Compound  Space group  Case  Method  Remark  Result  lab value
fluorite-type SiO2  Fm-3m, #225  -  PBE+rVV10L  doubtful: it includes the strain energy of another functional's geometry  relative energy E_rel (reference: I4/mmm structure) 1160 meV atom⁻¹  -
HfSi5C6  P3m1, #156  -  r2SCAN  -  hole conductivity effective mass (directional harmonic mean) 0.776 m0  -
ordered Sc0.75Al0.25N  Cm, #8  -  optB88-vdW  -  average electron effective mass 0.48 m0  -
B1 AlN  -  -  vdW-DF2  -  atomic volume 9.0 A^3/atom  AlN (P63mc): volume 10.43 Å³/atom (diffraction)
ordered YSc2.5Ga0.5N4  P4/mmm, #123  +1% biaxial strain in the (001) plane  HSE06  -  calculated E_g^dir 1.140 eV  -
As2FeAlS6  R3m, #160  -  LDA  -  net spin moment 0.24 μB per atom  -
TiBaS3  Amm2, #38  -  PBEsol  -  atomic volume 21.8 A^3/atom  TiBaS3 (P63/mmc): volume 22.92 Å³/atom (diffraction)
Ni2Pt3MnFe2  Cmmm, #65  -  SevenNet-0 (machine-learned potential)  -  E_f -0.12 eV/atom  -
SnCuO2  P4mm, #99  -  rVV10  -  average electron speed at the Fermi level 3.735 10⁵ m/s  -
ordered PbHf0.5Zr0.5O3  P4/mmm, #123  at 6 GPa  r2SCAN  -  calculated E_g^dir 2.928 eV  -
In8IrLa2  P4/mmm, #123  +2.4% biaxial strain in the (001) plane  r2SCAN  -  (001) out-of-plane strain -1.718 %  -
Ti8CN3  C222, #21  +3.6% biaxial strain in the (001) plane  r2SCAN  -  atomic volume 13.4 A^3/atom  -
antifluorite Na2S  Fm-3m  -  PET-OMAD-S (machine-learned potential)  -  atomic volume 23.0 A^3/atom  volume 23.39 Å³/atom (diffraction)
Ni2YSi2  I4/mmm, #139  +2% uniaxial strain along [001]  PET-OMat-S (machine-learned potential)  -  atomic volume 15.0 A^3/atom  unstrained Ni2YSi2 (I4/mmm): volume 14.97 Å³/atom (diffraction)
Hf5CN4  R-3m, #166  -2.4% biaxial strain in the (0001) plane, other dimensions held  PBEsol  -  DOS within ~0.2 eV of E_F 0.258 states/eV per atom; E_strain 28.54 meV atom⁻¹; mean in-plane stress σ_∥ (positive = tensile) -17.34 GPa  -
ordered Ge0.2Si0.8C  P3m1, #156  -  PBE  -  average electron effective mass 0.34 m0  -